{"compound": "SbVSe4", "space_group": "P-6m2, hexagonal", "system": "ferromagnetic order", "method": "DFT-LDA", "net spin moment [μ_B/atom]": 0.1}
{"compound": "NbSnC2", "space_group": "R3m, rhombohedral", "method": "PET-OMAD-S (machine-learned potential)", "elastic modulus C44 [GPa]": 26.63, "polycrystalline Poisson's ratio ν (Hill average)": 0.362, "aggregate compressional wave velocity V_P [km/s]": 5.825, "transverse wave speed c_T in a polycrystalline solid [km/s]": 2.710, "Debye temperature Θ_D from the average sound velocity [K]": 368.5}
{"compound": "AlV", "space_group": "P-6m2, hexagonal", "system": "biaxial ε_∥ = +1.5%, (0001) plane", "method": "DFT-LDA", "near-Fermi-level density of states (DOS, window half-width ≈ 0.2 eV) [states/eV per atom]": 0.705, "ΔE vs. the undeformed cell [meV atom⁻¹]": 6.825, "mean biaxial stress (tension positive) [GPa]": 5.026}
{"compound": "cobalt (Co)", "space_group": "Fm-3m, cubic", "method": "RPBE", "bulk modulus B_0 [GPa]": 191, "measured": "bulk modulus = 187 GPa (fcc)"}
{"compound": "Co4Al3Si", "space_group": "R3", "system": "-0.8% biaxial strain in the (0001) plane", "method": "DFT (PBE)", "near-Fermi-level density of states (DOS, window half-width ≈ 0.2 eV) [states/eV per atom]": 0.771, "spin polarisation of the electronic states near the Fermi level [%]": 2.35, "maximum local spin moment [Bohr magnetons]": 0.436, "ΔE vs. the undeformed cell [meV atom⁻¹]": 1.711, "mean biaxial stress (tension positive) [GPa]": -2.688}
{"compound": "Zr6C5N", "space_group": "P-3m1, trigonal", "method": "DFT (PBEsol)", "formation enthalpy [eV/atom]": -1.1}
{"compound": "ThPd4Al8", "space_group": "I4/mmm, tetragonal", "method": "PET-OMat-S (machine-learned potential)", "formation enthalpy [eV/atom]": -0.7}
{"compound": "antiperovskite Co3SnC", "space_group": "Pm-3m, cubic", "method": "DFT (PBE)", "a [angstrom]": 3.843, "volumetric mass density [g/cm³]": 9.000, "mean nearest-neighbour distance [angstrom]": 2.080, "shortest bond length from Co to its first coordination sphere [angstrom]": 1.921, "largest Co–ligand distance in the first coordination shell [angstrom]": 1.921, "measured": "a = 3.805 Å"}
{"compound": "Co3Ni2Si10", "space_group": "C2/m, monoclinic", "system": "biaxial ε_∥ = -2.4%, (001) plane", "method": "DFT (PBE)", "a [angstrom]": 12.31, "length of lattice vector b [angstrom]": 3.709, "cell length c [angstrom]": 9.363, "volumetric mass density [g/cm³]": 5.035, "mean nearest-neighbour distance [angstrom]": 2.290, "shortest bond length from Ni to its first coordination sphere [angstrom]": 2.299}
{"compound": "HfVO4", "space_group": "Cmmm, orthorhombic", "system": "+1.5% uniaxial deformation along [001]", "method": "r2SCAN meta-GGA", "net spin moment [μ_B/atom]": 0.2}
{"compound": "CaC2-type lanthanum dicarbide", "method": "PET-OMat-S (machine-learned potential)", "elastic modulus C44 [GPa]": 7.89}
{"compound": "In2NTe", "space_group": "R-3m, rhombohedral", "method": "DFT (PBE)", "formation enthalpy [eV/atom]": 0.3}
{"compound": "silicon carbide (SiC)", "space_group": "P63/mmc, hexagonal", "method": "DFT-LDA", "remark": "doubtful: it includes the strain energy of another functional's geometry", "E − E(P63mc) [meV atom⁻¹]": 774.4}
{"compound": "2H-silver", "method": "DFT (PBE)", "near-Fermi-level density of states (DOS, window half-width ≈ 0.2 eV) [states/eV per atom]": 0.285, "average Fermi velocity [10⁵ m/s]": 13.43}
{"compound": "NbTaSi2", "space_group": "P4/mmm, tetragonal", "method": "DFT-LDA", "Debye temperature Θ_D from the average sound velocity [K]": 376.6}
{"compound": "TiSi2O6", "space_group": "C222, orthorhombic", "system": "C222 atomic arrangement with 67% mixed pairs", "method": "MACE-MPA-0 (machine-learned potential)", "mean atomic volume [Å³/atom]": 16}
{"compound": "magnesium germanium nitride (MgGeN2)", "space_group": "P3m1, trigonal", "method": "HSE06 hybrid DFT", "calculated lowest direct band-gap energy E_dir [eV]": 1.283, "measured": "MgGeN2 (Pna21): band gap = 4.28 eV (film, optical transmittance)"}
{"compound": "β-Hg2MoO4", "space_group": "P21/c", "method": "PET-OMat-S+D3(BJ) (machine-learned potential)", "mean atomic volume [Å³/atom]": 18}
{"compound": "Ga6SeS5", "space_group": "Cm, monoclinic", "method": "SevenNet-l3i5+D3(BJ) (machine-learned potential)", "lowest zone-centre optic mode frequency (negative when imaginary) [1/cm]": 54.96}
{"compound": "HfGeO4", "space_group": "P-4m2", "system": "at 3 GPa", "method": "r2SCAN meta-GGA", "mean atomic volume [Å³/atom]": 10, "measured": "HfGeO4 (I41/a) at ambient pressure: volume = 10.34 Å³/atom (diffraction)"}
{"compound": "Li5V6O12", "space_group": "P-1, triclinic", "method": "r2SCAN meta-GGA", "net spin moment [μ_B/atom]": 0.5}
{"compound": "4H-zinc sulfide", "system": "P63mc before relaxation", "method": "DFT (PBE)", "remark": "doubtful: it includes the strain energy of another functional's geometry", "E − E(R3m) [meV atom⁻¹]": -0.58}
{"compound": "AgAlS2", "space_group": "P3m1", "system": "+2% uniaxial strain along [1-100]", "method": "r2SCAN meta-GGA", "ΔE vs. the undeformed cell [meV atom⁻¹]": 2.266, "σ (uniaxial, tension positive) [GPa]": 1.898}
{"compound": "Ga2SeTe2", "system": "sheet", "method": "r2SCAN meta-GGA", "WF [eV]": 5.3}